First-principles data

At the PET-OMat-S (machine-learned potential) level, In$_{2}$ScYN$_{4}$ (space group Fmmm) shows a cell volume per atom of 13.1 Å^3/atom. At the DFT (PBE) level, Fe7NiB4 (space group Amm2) (at 2.5 GPa) shows a cell volume per atom of 8.9 Å^3/atom. At the SevenNet-0 (machine-learned potential) level, NiCoRuSi$_{6}$ (space group P3m1) shows a cell volume per atom of 13.8 Å^3/atom. According to DFT (PBE), TaVS5 (space group Pm) (at 0.5 GPa) has a cell volume per atom of 21.7 Å^3/atom. At the MACE-MPA-0 (machine-learned potential) level, Pb$_{2}$SiSe$_{4}$ (space group P2$_{1}$/c) (uniaxial [001] strain of +2%) shows a cell volume per atom of 31.1 Å^3/atom. Measurements on unstrained Pb2SiSe4 (P21/c) find a volume of 27.97 Å³/atom (diffraction). At the DFT (PBEsol) level, ZrTi6N7 (space group C2/m) (-1.6% biaxial strain in the (001) plane) shows a cell volume per atom of 9.5 Å^3/atom. At the DFT (PBEsol) level, YNbO4 (space group P-4m2) (at 3 GPa) shows a cell volume per atom of 11.1 Å^3/atom. As measured, YNbO4 (C2/c) at ambient pressure has a volume of 12.36 Å³/atom (diffraction). According to DFT-LDA, Hf$_{2}$ZrPb$_{3}$O$_{9}$ (space group P4/mmm) has a cell volume per atom of 13.7 Å^3/atom. At the DFT (PBEsol) level, Al$_{5}$PAs$_{4}$ (space group I-4) (-3% isotropic strain within the (001) plane) shows a cell volume per atom of 21.7 Å^3/atom. At the DFT (PBEsol) level, CuAu-ordered GaInSb$_{2}$ (space group P-4m2) shows a cell volume per atom of 31.4 Å^3/atom. According to CHGNet 0.3.0 (machine-learned potential), VMnBa$_{2}$O$_{6}$ (space group Pmm2) (+3% isotropic strain within the (001) plane) has a cell volume per atom of 13.8 Å^3/atom. According to PBE+D3, Bi$_{2}$TeI (space group R-3m) (-1.2% isotropic strain within the (0001) plane) has a cell volume per atom of 38.2 Å^3/atom. At the WC level, BiTi$_{2}$LaO$_{6}$ (space group R32) shows a cell volume per atom of 12.0 Å^3/atom. According to DFT (PBEsol), Heusler SnMnNi$_{2}$ (space group Fm-3m) (-1.5% isotropic strain within the (111) plane) has a cell volume per atom of 13.0 Å^3/atom. In experiments on unstrained SnMnNi2 (Fm-3m), the volume is 13.85 Å³/atom (diffraction). At the DFT (PBEsol) level, ReWS$_{6}$ (space group P4/mmm) shows a cell volume per atom of 24.6 Å^3/atom. At the RPBE level, alpha-lithium aluminate (uniaxial [0001] strain of -1%) shows a cell volume per atom of 8.4 Å^3/atom. Experimentally, unstrained LiAlO2 (P41212) has a volume of 10.43 Å³/atom (345 K, diffraction). At the DFT (PBE) level, SnCd$_{4}$S$_{3}$Te$_{2}$ (space group I4mm) shows a cell volume per atom of 25.2 Å^3/atom. According to MACE-MPA-0 (machine-learned potential), AlZr (space group P4/mmm) (uniaxial [001] strain of -1.6%) has a cell volume per atom of 19.2 Å^3/atom. At the MACE-MPA-0 (machine-learned potential) level, In$_{4}$PAsSb$_{2}$ (space group Cm) (+3% isotropic strain within the (001) plane) shows a cell volume per atom of 32.8 Å^3/atom. According to SevenNet-0+D3(BJ) (machine-learned potential), Zn$_{2}$Co$_{3}$O$_{8}$ (space group P6$_{3}$mc) (-1% isotropic strain within the (0001) plane) has a cell volume per atom of 9.8 Å^3/atom. At the DFT (PBE) level, GaInNSb (space group R3m) (+2.4% isotropic strain within the (10-10) plane) shows a cell volume per atom of 23.0 Å^3/atom. At the rev-vdW-DF2 level, WS2 (space group R3m) (at 3 GPa) shows a cell volume per atom of 17.0 Å^3/atom. Experimentally, WS2 (R3m) at ambient pressure has a volume of 17.74 Å³/atom (diffraction). At the DFT (PBEsol) level, BaMnPAs (space group I4/mmm) (-1.6% biaxial strain in the (110) plane) shows a cell volume per atom of 21.6 Å^3/atom. At the SevenNet-l3i5 (machine-learned potential) level, Al$_{4}$Mo$_{6}$Nb$_{5}$Ta (space group C2) (-2.4% isotropic strain within the (001) plane) shows a cell volume per atom of 16.0 Å^3/atom. According to DFT-LDA, the magnesium copper oxide MgCuO2 (space group #187) (+2% equibiaxial strain in (0001)) has a cell volume per atom of 10.8 Å^3/atom. At the DFT (PBEsol) level, ZnCd$_{3}$Te$_{2}$Se$_{2}$ (space group Pm) shows a cell volume per atom of 29.6 Å^3/atom. At the DFT (PBEsol) level, ScNbO$_{4}$ (scandium niobate) (space group Pmn2$_{1}$) (uniaxial [001] strain of -1%) shows a cell volume per atom of 11.3 Å^3/atom. At the DFT (PBE) level, ζ′-SnAu$_{5}$ (uniaxial [11-20] strain of -1%) shows a cell volume per atom of 18.9 Å^3/atom. Experimentally, unstrained SnAu5 (R32) has a volume of 17.88 Å³/atom (diffraction). According to DFT (PBEsol), BaPbHf2O6 (space group P4/mmm) (-4.5% biaxial strain in the (001) plane) has a cell volume per atom of 13.2 Å^3/atom. At the DFT (PBE) level, orthorhombic indium monosulfide (space group Pnnm) (under 3 GPa) shows a cell volume per atom of 22.6 Å^3/atom. In experiments on InS (Pnnm) at ambient pressure, the volume is 23.29 Å³/atom (diffraction). According to MACE-MPA-0 (machine-learned potential), BaZrAu4Al4 (space group P4mm) (at 8 GPa) has a cell volume per atom of 19.2 Å^3/atom. According to PET-MAD-S 1.6 (machine-learned potential), CoSb3 (space group Im-3) has a cell volume per atom of 23.2 Å^3/atom. In the lab, it shows a volume of 23.69 Å³/atom (diffraction).